Simulation summary

When SiO2 (space group P6_322, no. 182) is calculated with PBEsol, the V/N is 15 A^3/atom. In the lab, SiO2 (P3121) shows a volume of 12.58 Å³/atom (diffraction).
We ran PBEsol on the (11-20) surface of ScInGaN3 (space group P3m1) (9.5 Å film) and found that its surface energy γ is 1.9 J/m².
When a (111) film of PdCd3 (approx. thickness 7 Å, Ag instead of the outermost Cd) is calculated with WC (remark: doubtful), the electronic DOS in a window of about ±0.2 eV centered on the Fermi energy is 0.534 states/eV per atom.
We ran PBEsol on the (11-20) surface of ScInN2 (space group P3m1) (5.3 Å film) and found that its VBM depth below vacuum is 4.5 eV.
We ran EAM (force field) on a (001)-oriented Ag2CuAl2 surface (space group C2/m, no. 12) (13.9 Å slab) and found that its surface energy γ is 1.2 J/m².
We ran HSE06@PBE on a (0001)-oriented SnO2 surface (space group P3_121, no. 152) (8.3 Å slab) and found that its computed min. direct gap is 3.464 eV. Experimentally, SnO2 (P42/mnm) has a band gap of 3.7 eV (n-type).
We ran PBE on RuIr (space group P4/mmm, no. 123) and found that its electronic DOS in a window of about ±0.2 eV centered on the Fermi energy is 0.890 states/eV per atom and its average electron speed at the Fermi level is 6.943 10⁵ m/s.
We ran HSE06+D3(BJ) on Ga2InN3 (space group P-3m1, no. 164) and found that its computed E_gap is 1.7 eV.
When a zinc atom occupying an aluminum lattice site (Zn(Al)) (4-fold site) in Pt2TiAl6 (space group C2/m, no. 12) (1-in-24 replacement) is calculated with PBE, the substitution energy E_sub is 0.8 eV.
We ran r²SCAN+D3(BJ) on a sheet of BiSbSTe2 (space group R3m) (1 layer) and found that its computed min. direct gap is 1.371 eV.
We ran PBE on Nb2MoCN2 (space group P-6m2, no. 187) (remark: without LO-TO splitting) and found that its highest-frequency Γ mode without LO–TO splitting is 673 cm^-1.
We ran PBE on the (001) surface of Ni2Cu3 (space group Immm) (19.0 Å film) and found that its work function is 4.5 eV.
When a (100)-oriented wurtzite-derived MgGeN2 surface (13.7 Å slab) is calculated with WC (remark: doubtful: it includes the strain energy of another functional's geometry), the surface energy γ is 1.9 J/m².
We ran PBEsol on an aluminum atom occupying a germanium lattice site (Al(Ge)) in beta-Ge3N4 (space group P6_3/m, no. 176) (1-in-12 replacement) and found that its lattice constant a is 8.081 Å, its lattice constant c is 3.076 Å, its average nearest-neighbor distance at the 4-coordinate dopant site is 1.851 Å and its volumetric strain based on volume per atom is 0.370 %.
We ran PET-MAD-S 1.6 (machine-learned potential) on InGaB2Sb4 (space group Cm, no. 8) and found that its isotropic shear modulus μ (Hill approximation) is 36.82 GPa, its Young's modulus E in the Hill approximation is 92.28 GPa, its maximum phonon frequency at Γ (simulation cell) is 527.6 cm^-1, its isotropic Poisson ratio (VRH) is 0.253, its HV (empirical estimate) is 5.560 GPa and its longitudinal wave velocity of the polycrystalline aggregate is 4.344 km s⁻¹.
When the (110) surface of ZrCoBi (space group F-43m) (8.8 Å film) is calculated with SCAN, the VBM depth below vacuum is 4.2 eV.
When an arsenic atom occupying a selenium lattice site (As(Se)) (site 7 of 7) in Zr2Pt3S3Se7 (space group P3m1, no. 156) (As doping level: 4.76%) is calculated with r²SCAN+D3(BJ), the electronic DOS in a window of about ±0.4 eV centered on the Fermi energy is 0.147 states/eV per atom.
We ran LDA on Ge substituting for As (site 2 of 3) in Ga4AlP2As3 (space group Cm) (1 in 9) and found that its substitution energy E_sub is 1.1 eV.
We ran PBEsol on a (11-20)-oriented CuPt-ordered InGaAs2 surface (6.2 Å slab) and found that its EA is 4.7 eV.
When a (110) film of InN (approx. thickness 8 Å, Ti instead of the outermost In) is calculated with RPBE, the net magnetic moment μ is 0.1 μB per atom.
We ran HSE06@PBE on a (11-20)-oriented YLuO3 surface (space group P3m1, no. 156) (7.3 Å slab) and found that its EA is 1.5 eV.
When a nitrogen atom occupying an oxygen lattice site (N(O)) (next to 4 Zn) in CdZnO2 (space group P3m1, no. 156) (1-in-16 replacement) is calculated with r2SCAN, the substitution energy E_sub is 4.7 eV.
We ran LDA on a sheet of Mg4I5Br3 and found that its mean nearest-neighbour (NN) spacing is 2.743 Å, its vertical distance between the top and bottom atoms is 3.442 Å, its lattice constant a is 7.930 Å, its b-axis lattice constant is 13.67 Å, its mean nearest-neighbour (NN) distance of iodine for a coordination number of 3 is 2.861 Å and its mean nearest-neighbour (NN) distance of bromine for a coordination number of 3 is 2.672 Å.
We ran PBE on a (100) film of MoPt (about 11 Å thick ({0001} on the underlying hexagonal axes), with Ti for the outermost Mo) and found that its electronic DOS in a window of about ±0.2 eV centered on the Fermi energy is 1.068 states/eV per atom.